Simulation summary

With TM, we obtain for Cs2K2BeAs2 [#166] a directional harmonic mean hole mass ⟨1/mh*⟩⁻¹ of 1.594 m_e.

With r²SCAN, we obtain for CsNa2Bi [Fm-3m] a directional harmonic mean hole mass ⟨1/mh*⟩⁻¹ of 0.174 m_e.

Calculations on Zn3InAlS6 [#146] with GGA-PBEsol yield a directional harmonic mean hole mass ⟨1/mh*⟩⁻¹ of 0.615 m_e, an isotropic shear modulus μ (Hill approximation) of 26.18 GPa, a Hill-averaged Young's modulus of 66.71 GPa, a c11 of 82.54 GPa, a c12 of 34.81 GPa and a c13 of 25.26 GPa.

With vdW-DF2, we obtain for ScKTe2 [#164] a directional harmonic mean hole mass ⟨1/mh*⟩⁻¹ of 0.314 m_e, an isotropic shear modulus μ (Hill approximation) of 17.53 GPa, a Hill-averaged Young's modulus of 43.59 GPa, a c11 of 56.19 GPa and a c12 of 18.16 GPa.

With GGA-PBEsol, we obtain for MgZn3Se4 [#25] a directional harmonic mean hole mass ⟨1/mh*⟩⁻¹ of 0.277 m_e, an isotropic shear modulus μ (Hill approximation) of 23.89 GPa, a Hill-averaged Young's modulus of 63.27 GPa, a VRH Poisson's ratio of 0.324 and a longitudinal sound velocity vl (polycrystalline) of 4.380 km s⁻¹.

With r²SCAN, we obtain for CuAl2AsTe2 [#119] a directional harmonic mean hole mass ⟨1/mh*⟩⁻¹ of 0.313 m_e.

Calculations on Ag2GeS2Se [Cmc21] with v2-sregTM (remark: doubtful) yield a directional harmonic mean hole mass ⟨1/mh*⟩⁻¹ of 0.856 m_e.

With r²SCAN, we obtain for AlInGa4P4Sb2 [#5] a directional harmonic mean hole mass ⟨1/mh*⟩⁻¹ of 0.189 m_e, a maximum zone-centre vibrational frequency of the computational cell of 403.3 cm⁻¹ and a ΔH_mix relative to InGa2P2Sb (Imm2) and AlGa2P2Sb (Imm2) of -0.116 meV/atom.

With GGA-PBEsol, we obtain for CsNa2CuO2 [I4/mmm] (remark: doubtful) a directional harmonic mean hole mass ⟨1/mh*⟩⁻¹ of 2.582 m_e.

Calculations on Ba4Tl3InSb4 [#8] with AK13 yield a directional harmonic mean hole mass ⟨1/mh*⟩⁻¹ of 0.667 m_e.

With LDA, we obtain for GaVO4 [#63] a directional harmonic mean hole mass ⟨1/mh*⟩⁻¹ of 1.728 m_e.

With GGA-PBEsol, we obtain for Mg3CdO4 [#25] a directional harmonic mean hole mass ⟨1/mh*⟩⁻¹ of 0.988 m_e, an isotropic shear modulus μ (Hill approximation) of 46.08 GPa, a Hill-averaged Young's modulus of 123.3 GPa, a VRH Poisson's ratio of 0.338 and a longitudinal sound velocity vl (polycrystalline) of 6.681 km s⁻¹.

With SCAN+rVV10, we obtain for MgCdZn5O7 [R3m] a directional harmonic mean hole mass ⟨1/mh*⟩⁻¹ of 0.620 m_e.

With HSE, we obtain for Sc7InO12 [#6] (remark: doubtful) a directional harmonic mean hole mass ⟨1/mh*⟩⁻¹ of 1.020 m_e.

With HSE03, we obtain for CdGa2S4 [P-42m] (remark: doubtful) a directional harmonic mean hole mass ⟨1/mh*⟩⁻¹ of 0.874 m_e. As measured, CdGa2S4 (I-4) has a hole mass of 0.59 m_e (single crystal, 10 K, analysis of measured exciton spectra).

Calculations on InAl2P2As [#156] with mBJ yield a directional harmonic mean hole mass ⟨1/mh*⟩⁻¹ of 0.306 m_e.

Calculations on Al3NP2 [#21] with r²SCAN yield a directional harmonic mean hole mass ⟨1/mh*⟩⁻¹ of 0.516 m_e.

Calculations on Sc2AlGaN4 [#160] with LDA yield a directional harmonic mean hole mass ⟨1/mh*⟩⁻¹ of 0.692 m_e.

With r²SCAN, we obtain for In2HfBr6 [C2/m] a directional harmonic mean hole mass ⟨1/mh*⟩⁻¹ of 1.459 m_e.

Calculations on Al3P2As [#156] with GGA-PBEsol yield a directional harmonic mean hole mass ⟨1/mh*⟩⁻¹ of 0.311 m_e, an isotropic shear modulus μ (Hill approximation) of 43.59 GPa, a Hill-averaged Young's modulus of 111.0 GPa, a c11 of 148.6 GPa and a c12 of 53.00 GPa.

With TASK, we obtain for ScBS3 [#12] a directional harmonic mean hole mass ⟨1/mh*⟩⁻¹ of 0.807 m_e.

Calculations on Mg2HgZn3S6 [#156] with r2SCAN+rVV10 yield a directional harmonic mean hole mass ⟨1/mh*⟩⁻¹ of 0.584 m_e.

Calculations on ScAuO2 [#166] with GGA-PBEsol yield a directional harmonic mean hole mass ⟨1/mh*⟩⁻¹ of 0.339 m_e, an isotropic shear modulus μ (Hill approximation) of 44.26 GPa, a Hill-averaged Young's modulus of 121.0 GPa, a c11 of 211.7 GPa and a c12 of 76.58 GPa.

With HSE, we obtain for TlIn4I5 [#71] (remark: doubtful) a directional harmonic mean hole mass ⟨1/mh*⟩⁻¹ of 0.312 m_e.

Calculations on BaSrZnF6 [#44] with GGA-PBEsol (remark: doubtful) yield a directional harmonic mean hole mass ⟨1/mh*⟩⁻¹ of 4.157 m_e.

Calculations on Ga4Al2AsP5 [#8] with r²SCAN yield a directional harmonic mean hole mass ⟨1/mh*⟩⁻¹ of 0.319 m_e, a maximum zone-centre vibrational frequency of the computational cell of 445.2 cm⁻¹ and a ΔH_mix relative to Ga2AlP3 (Cmc21) and Ga2AlAs3 (Cmc21) of 5.610 meV/atom.

With r²SCAN, we obtain for In2AlGaSe4 [#5] a directional harmonic mean hole mass ⟨1/mh*⟩⁻¹ of 0.460 m_e.

With MS-PBEl, we obtain for Al2STe2 [#109] (remark: doubtful) a directional harmonic mean hole mass ⟨1/mh*⟩⁻¹ of 0.387 m_e.

With TASK, we obtain for Cd2Pb2SnS5 [#160] a directional harmonic mean hole mass ⟨1/mh*⟩⁻¹ of 0.702 m_e.

Calculations on MgBeSe2 [Cm] with r²SCAN yield a directional harmonic mean hole mass ⟨1/mh*⟩⁻¹ of 0.517 m_e, an isotropic shear modulus μ (Hill approximation) of 29.54 GPa, a Hill-averaged Young's modulus of 76.63 GPa, a VRH Poisson's ratio of 0.297 and a longitudinal sound velocity vl (polycrystalline) of 5.248 km s⁻¹.

Calculations on Y6ZnGeN8 [#111] with r²SCAN yield a directional harmonic mean hole mass ⟨1/mh*⟩⁻¹ of 1.755 m_e.

With r2SCAN+rVV10, we obtain for CuInGa4Se8 [#111] a directional harmonic mean hole mass ⟨1/mh*⟩⁻¹ of 1.080 m_e.